DFT results

## livingstonite (HgSb4S8)
MS2 results
volume: 24.4 Å³ per atom
experiment: volume = 24.64 Å³/atom (diffraction)

## K2ReH9 (space group P-62m)
BLYP results
volume: 13.1 Å³ per atom
experiment: volume = 12.30 Å³/atom (diffraction)

## Nb2SnC MAX phase
DFT (PBEsol) results
volume: 15.6 Å³ per atom

## LuNi2B2C (space group I4/mmm)
vdW-DF-cx results
volume: 10.4 Å³ per atom

## TmAu3 (space group Pmmn)
revPBE+D3 results
volume: 18.6 Å³ per atom
experiment: volume = 18.83 Å³/atom (diffraction)

## RbOs2O6 (space group Fd-3m)
r2SCAN+rVV10 results
volume: 14.2 Å³ per atom
experiment: volume = 14.37 Å³/atom (300 K, diffraction)

## Cr5B3 (space group I4/mcm)
r2SCAN-L results
volume: 9.1 Å³ per atom
experiment: volume = 9.18 Å³/atom (diffraction)

## alpha-LiBO2
B3LYP results
volume: 9.7 Å³ per atom
experiment: volume = 9.26 Å³/atom (diffraction)

## hcp Ho
r2SCAN meta-GGA results
volume: 31.8 Å³ per atom
experiment: volume = 31.12 Å³/atom (diffraction)

## Bi2O2Se (space group I4/mmm)
revPBE results
volume: 19.5 Å³ per atom
experiment: volume = 18.49 Å³/atom (diffraction)

## rhombohedral LiNbO3 (space group R3c)
LAK results
volume: 10.8 Å³ per atom
experiment: volume = 10.62 Å³/atom (diffraction)

## CsH2PO4 (space group P21/m)
AM05 results
volume: 15.1 Å³ per atom
experiment: volume = 14.67 Å³/atom (diffraction)

## LiNO3 (space group R-3c)
BEEF-vdW results
volume: 10.3 Å³ per atom

## KPb2Cl5 (space group P21/c)
PBE+D3 results
remark: it relaxed far from the starting structure
volume: 27.4 Å³ per atom
experiment: volume = 27.44 Å³/atom (diffraction)

## Ir2S3 (space group Pbcn)
rVV10 results
volume: 16.6 Å³ per atom

## KCu3S2 (space group C2/m)
DFT (PBE) results
volume: 18.4 Å³ per atom
experiment: volume = 18.23 Å³/atom (diffraction)

## antifluorite Be2B (space group Fm-3m)
vdW-DF-cx results
volume: 8.0 Å³ per atom
experiment: volume = 8.49 Å³/atom (diffraction)

## ThS (space group Fm-3m)
rVV10 results
volume: 24.2 Å³ per atom
experiment: volume = 22.80 Å³/atom (diffraction)

## δ′-LiAl3 (space group Pm-3m)
r2SCAN+D4 results
volume: 15.8 Å³ per atom

## K2B4O7 (space group P-1)
HSEsol results
volume: 11.8 Å³ per atom
experiment: volume = 11.92 Å³/atom (diffraction)

## Ba2BiInSe5 (space group Cmc21)
r2SCAN meta-GGA results
volume: 31.1 Å³ per atom
experiment: volume = 30.29 Å³/atom (293 K, diffraction)

## cubic perovskite KMnF3 (space group Pm-3m)
AM05 results
volume: 14.7 Å³ per atom
experiment: volume = 14.70 Å³/atom (298 K, diffraction)

## AlCl3 (space group C2/m)
PET-OMATPES (a learned potential that was trained on r2SCAN), at its own relaxed structure and not DFT's results
volume: 23.3 Å³ per atom
experiment: volume = 22.09 Å³/atom (diffraction)

## chalcopyrite ZnSiP2, at the r2SCAN geometry
AFQMC results
remark: in a supercell of 8 atoms, carried to the infinite crystal by the RPA
volume: 19.0 Å³ per atom

## orthorhombic SiP
r2SCAN0 results
volume: 21.8 Å³ per atom
experiment: volume = 20.64 Å³/atom (293 K, diffraction)

## rock-salt BaS (space group Fm-3m)
HSEsol results
volume: 31.9 Å³ per atom
experiment: volume = 32.58 Å³/atom (diffraction)

## Pb3(B3O7)(NO3) (space group Pnma)
HSEsol results
volume: 13.3 Å³ per atom
experiment: volume = 13.46 Å³/atom (293 K, diffraction)

## monoclinic CrCl3
rVV10 results
volume: 22.2 Å³ per atom
experiment: CrCl3 (P3212): volume = 22.60 Å³/atom (diffraction)

## Ca2Ge (space group Pnma)
r2SCAN+rVV10 results
volume: 27.4 Å³ per atom
experiment: Ca2Ge (P63mc): volume = 31.39 Å³/atom (diffraction)

## corundum-type Ti2O3 (space group R-3c)
vdW-DF-cx results
volume: 10.2 Å³ per atom
experiment: volume = 10.44 Å³/atom (diffraction)

## rock salt CeN
BLYP results
volume: 17.0 Å³ per atom
experiment: volume = 15.73 Å³/atom (diffraction)

## tetragonal LiYF4
r2SCAN+D4 results
volume: 11.8 Å³ per atom
experiment: volume = 11.93 Å³/atom (diffraction)